{"formula": "Fe₅Pt₂PdNi₂", "sg": "#47", "xc": "DFT-HSE06", "calculated bandgap energy [eV]": 0.00}
{"formula": "CaGa₂Al", "sg": "#62", "xc": "DFT-r2SCAN", "calculated bandgap energy [eV]": 0.00}
{"formula": "HfCo₂Ga₅", "sg": "#139", "case": "(100)-oriented surface, thickness t = 3.9 Å", "xc": "PBEsol+DMFT", "calculated bandgap energy [eV]": 0.00}
{"formula": "Y₃Cu₄Zn₂", "sg": "#12", "case": "(110)-oriented surface, thickness t = 7.8 Å", "xc": "HISS", "calculated bandgap energy [eV]": 0.00}
{"formula": "BaIr₂In₅", "sg": "#71", "case": "(100)-oriented surface, thickness t = 6.5 Å", "xc": "DFT-HSE06", "calculated bandgap energy [eV]": 0.00}
{"formula": "La₄GaSb", "sg": "#15", "xc": "DFT-r2SCAN", "calculated bandgap energy [eV]": 0.00}
{"formula": "Li₂MnBr₂Cl₂", "sg": "#25", "xc": "DFT-PBEsol", "calculated bandgap energy [eV]": 1.53}
{"formula": "Cr₃Pd₂", "case": "(110) slab, ca. 8 Å thick, outermost chromium exchanged for iron", "xc": "DFT-PBEsol", "remark": "doubtful", "calculated bandgap energy [eV]": 0.00}
{"formula": "B₃PN₂", "sg": "#63", "xc": "GFN1-xTB (tight binding)", "calculated bandgap energy [eV]": 0.80}
{"formula": "Au2LiPO4", "sg": "I-4", "xc": "r2SCAN+D4", "calculated bandgap energy [eV]": 0.00}
{"formula": "CuAsSe₂", "sg": "#62", "xc": "TASK", "calculated bandgap energy [eV]": 0.52}
{"formula": "Na2Fe2OSe2", "sg": "I4/mmm", "case": "(100) surface, 10.0 Å film", "xc": "DFT-HSE06", "calculated bandgap energy [eV]": 0.00}
{"formula": "Rb₂ZrCl₄Br₂", "sg": "#12", "case": "(010)-oriented surface, thickness t = 7.2 Å", "experiment": "bulk Rb2ZrCl4Br2 (alloy, Fm-3m): optical gap 3.78 eV (optical band gap)", "xc": "r2SCAN+SOC", "calculated bandgap energy [eV]": 3.65}
{"formula": "Ti₆MoCo₅", "sg": "#65", "xc": "DFT-HSE06", "calculated bandgap energy [eV]": 0.00}
{"formula": "Ba₂In₂Bi₂P", "sg": "#12", "case": "(010)-oriented surface, thickness t = 10.8 Å", "xc": "HISS", "calculated bandgap energy [eV]": 0.00}
{"formula": "BaMg₂PtAu", "sg": "#107", "xc": "DFT-HSE06", "calculated bandgap energy [eV]": 0.00}